First-principles data

1. Li2CaPbO4 (space group I-42m, #121): PBEsol theoretical bandgap 1.64 eV
2. half-Heusler YPtSb, at 1 gigapascals: WC theoretical bandgap 0.39 eV [observed: YPtSb (F-43m) at ambient pressure: band gap 0.16 eV (high-temperature resistivity)]
3. hexagonal CdS, +1.5% (0001) biaxial strain: PBE0@PBE theoretical bandgap 2.78 eV [observed: unstrained CdS (greenockite, P63mc): band gap 2.4 eV]
4. ordered In0.5Al0.5N (space group R3m, #160), -0.5% (0001) biaxial strain: PBEsol theoretical bandgap 0.79 eV [observed: In0.5Al0.5N (alloy, wurtzite, P63mc): optical gap 2.56 eV (film, sputtered on sapphire, degenerate n-type 10^20-10^21 cm-3, Burstein-Moss shifted)]
5. 3C-SiC (space group F-43m), at 15 GPa: GW (G₀W₀@PBE) theoretical bandgap 2.20 eV [observed: SiC (β (cubic, diamond-type), F-43m) at ambient pressure: band gap 2.2 eV]
6. BaMg2As2 (space group P-3m1, #164), constrained to the BaMg2Sb2 lattice: PBE0@PBE theoretical bandgap 2.06 eV
7. BN (space group F-43m), -3% uniaxial strain along [110]: mBJ theoretical bandgap 5.50 eV [observed: unstrained BN (β, F-43m): band gap 6.27 eV (indirect)]
8. AlBNP (space group P3m1, #156), uniaxial strain ε = -0.5% along [1-100]: HSE06 theoretical bandgap 1.97 eV